DFT results

| compound | space group | system | theory | remark | result | measured |
|---|---|---|---|---|---|---|
| pyrite-type SiN2 | - | biaxial ε_∥ = +1.2%, (001) plane | GFN1-xTB (tight binding) | doubtful | effective mass of electrons 1.89 m_e | - |
| Te3As4 | R-3m | [0001] axis strained uniaxially by +3% | r2SCAN+D3(BJ) | - | ⟨ε_⊥⟩ -0.513 % | - |
| Ba3Mn2FeO9 | P3m1 | - | MACE-MPA-0 (machine-learned potential) | doubtful | lowest ω_opt(Γ) (< 0 if imaginary) 66.57 cm-1 | - |
| columbite-type tin(IV) oxide | - | biaxial ε_∥ = -1.5%, (100) plane | r2SCAN meta-GGA | - | volume 12 A^3/atom | unstrained SnO2 (P42/mnm): volume 11.91 Å³/atom (diffraction) |
| Ge3SbO4F3 | P1 | - | HSE06 hybrid DFT | - | calculated band gap E_g 3.2 eV | - |
| BaVO3 | Pm-3m | - | DFT (PBEsol) | doubtful | max. atomic spin moment m_s 0.269 μ_B | - |
| BaCu2Si | R3m | - | HISS | - | volume 22 A^3/atom | - |
| NaRhSe2 | R-3m | - | rSCAN | doubtful: it includes the strain energy of another functional's geometry | heat of formation -0.8 eV atom⁻¹ | - |
| NbP | I41md | - | SevenNet-l3i5 (machine-learned potential) | - | incompressibility 193 GPa | bulk modulus 207 GPa (synchrotron XRD in a diamond anvil cell) |
| Hf2WTiO8 | C222 | - | LAK | - | magnetic moment per atom 0.2 μ_B/atom | - |
| TaTi | P4/nmm | - | WC | - | density of electronic states g(E) within roughly 0.2 eV on either side of the Fermi level 1.799 states/eV per atom; average v_F 3.360 10⁵ m/s | - |
| TaNbAu8 | P4/m | - | HSE06 hybrid DFT | - | calculated band gap E_g 0.0 eV | - |
| NbPt2SSe5 | P3m1 | - | HSE06+D3(BJ) | - | density of electronic states g(E) within roughly 0.2 eV on either side of the Fermi level 0.242 states/eV per atom | - |
| KH2OCl | Pmma | - | MACE-MPA-0+D3(BJ) (machine-learned potential) | - | volume 18 A^3/atom | - |
| Ba2CdF6 | I4/mmm | cell parameters taken from Ba2CoF6 | HSE06 hybrid DFT | - | calculated direct band gap 7.458 eV | - |
| Ru6Al5Ge | Cmmm | - | DFT (PBEsol) | - | density of electronic states g(E) within roughly 0.4 eV on either side of the Fermi level 0.670 states/eV per atom | - |
| La4SbP2Te | P2/m | - | PET-OMAD-S (machine-learned potential) | - | incompressibility 61 GPa | - |
| RuIr | P-3m1 | - | DFT (PBEsol) | - | average v_F 5.232 10⁵ m/s | - |
| Li2MoSe4 | Fd-3m | - | DFT (PBEsol) | - | heat of formation -0.6 eV atom⁻¹ | - |
| Ta2W3 | R-3m | [0001] axis strained uniaxially by -4.5% | HSE06 hybrid DFT | - | calculated band gap E_g 0.0 eV | - |
| CaLa2HfO6 | P-6m2 | - | DFT-LDA | doubtful: the gap is so narrow that the bands may be inverted | harmonic mean of the directional hole effective masses 7.348 m_e | - |
| Rh3Co4Ru | Cm | - | HSE06 hybrid DFT | doubtful: it includes the strain energy of another functional's geometry | heat of formation -0.1 eV atom⁻¹ | - |
| Ga2Al2SbAs3 | P3m1 | - | r2SCAN meta-GGA | - | calculated direct band gap 0.412 eV | - |
| silicon tetrahydride (SiH4) | C2/c | under an applied pressure of 6 GPa | HSE06+D3 | - | lattice parameter a 7.209 Å; density ρ 1.276 g/cm^3; mean NN distance 1.470 Å; minimum first-shell coordination distance d_min of H 1.470 Å; maximum distance from H to its first-shell neighbors 1.472 Å | - |
| Sr3As2O8 | R-3m | - | DFT (PBEsol) | - | effective mass of electrons 0.40 m_e | - |
| RbAsS3 | Immm | - | mBEEF | - | calculated direct band gap 1.854 eV | - |
| PbHgSeTe | P2/m | - | PET-OMat-S (machine-learned potential) | - | heat of formation -0.2 eV atom⁻¹ | - |
| In6AlGaP8 | Amm2 | - | r2SCAN meta-GGA | - | calculated direct band gap 1.416 eV | - |
| CoP2O6 | P-31m | - | DFT (PBEsol) | not the ground state | volume 9 A^3/atom | CoP2O6 (C2/c): volume 11.84 Å³/atom (diffraction) |
| Hf5Pt4Au | P4/mmm | - | r2SCAN meta-GGA | - | heat of formation -0.9 eV atom⁻¹ | - |
| Ru4Ni5Pt | Amm2 | - | PET-OMat-S (machine-learned potential) | - | heat of formation 0.1 eV atom⁻¹ | - |
| Au2SnP2 | P-3m1 | - | MS-B86bl | - | density of electronic states g(E) within roughly 0.2 eV on either side of the Fermi level 0.450 states/eV per atom | - |